DFT results

We ran DFT-PBEsol on EuGe2-type calcium disilicide and found that its volume is 20.8 Å³/atom. As measured, CaSi2 (P-3m1) has a volume of 22.25 Å³/atom (diffraction).